DFT results

crystal, symmetry, case, theory, remark, result, observed
Rb2KTlI4, P2/m, "neutral V_{I} (next to 1 K, 3 Rb and 2 Tl), 32-atom cell", DD-r2SCANH, -, computed largest energy gap near the Fermi level 3.015 eV; computed energy gap between occupied and unoccupied states 2.012 eV; net μ_spin per cell 1 Bohr magnetons; maximum atom-resolved spin moment 0.161 Bohr magnetons, -
CaIrO3, P6322, "Sb_{Ir}, 1 in 6", PBEsol, -, substitutional energy -1.7 eV, -
YSc4Pd5, P4/mmm, "Cu_{Pd} (site 2 of 3), 1 in 20", PBEsol, -, substitutional energy 1.2 eV, -
monoclinic Na3AlF6, -, "neutral V_{F} (site 1 of 3), 40-atom cell", PBEsol, -, net μ_spin per cell 1 Bohr magnetons; maximum atom-resolved spin moment 0.052 Bohr magnetons, -
SnGe3S2Se2, R3m, "(11-20) surface, 7.8 Å film", HSEsol, -, computed band gap Eg 1.2 eV, -
Hf2PtAu, -, "(001) film, about 13 Å thick (on the ordered crystal's own axes), with Ti for the outermost Hf", PBEsol, -, electronic density of states near the Fermi level (within about 0.2 eV) 0.837 states/eV per atom; spin polarization near EF 21.55 %; maximum atom-resolved spin moment 0.585 Bohr magnetons, -
LaCr2Si2C, P4/mmm, -, PBEsol, -, a 3.968 Å; lattice parameter c 5.384 Å; density 6.092 g/cm3; average nearest-neighbor distance ⟨dNN⟩ 2.252 Å; average distance from Si to its 14 nearest neighbors 2.859 Å, "a = 4.063, c = 5.43 Å (polycrystal, powder XRD)"
PrCu9Cd2, P4/mbm, "(100) face, 8.3 Å film", vdW-DF2, -, electronic density of states near the Fermi level (within about 0.2 eV) 0.806 states/eV per atom; spin polarization near EF 58.18 %; maximum atom-resolved spin moment 2.121 Bohr magnetons, -
CdAs2, P21/c, -, r2SCAN, -, V/N 28 A^3/atom, -
Zr2Te5S, Pm, -, r2SCAN+D3(BJ), -, ΔHf -0.9 eV/atom, -
Y3Cu, P4/mmm, "Au_{Cu}, 12.5% Au", r2SCAN, -, a 3.495 Å; lattice parameter c 8.982 Å; avg. dopant–NN distance (8 neighbors) 3.046 Å; ΔV_atom/V_atom 0.713 %, -
V13Pd3, Amm2, "neutral Pd_{V} (site 2 of 7), 32-atom cell, Pd-rich", r2SCAN+SOC, doubtful: it includes the strain energy of another functional's geometry, defect formation energy -0.6 eV, -
La2RhPtP2, P3m1, "neutral V_{Rh}, 54-atom cell", r2SCAN, -, electronic density of states near the Fermi level (within about 0.4 eV) 0.373 states/eV per atom, -
ScNiC2, P4/nmm, "(100) surface, 10.0 Å film", LDA, -, E_vac − EF 4.0 eV, -
Mg2Au2Ag3, C2/m, "(100) surface, 4.4 Å film", EAM (force field), -, surface energy γ 0.7 J m-2, -
GaAl2N2As, P3m1, "Zn_{Al} (site 3 of 4), 1 in 16", PBEsol, -, electronic density of states near the Fermi level (within about 0.4 eV) 0.105 states/eV per atom, -